Experiment gives Co (Fm-3m) a volume of 11.17 Å³/atom (diffraction). Calculations on fcc Co with MEAM (force field) yield a V/N of 11.1 Å^3/atom.
Calculations on MgGeO$_{3}$ (P4mm) with DFT-r2SCAN yield an effective mass of electrons of 0.26 m_e.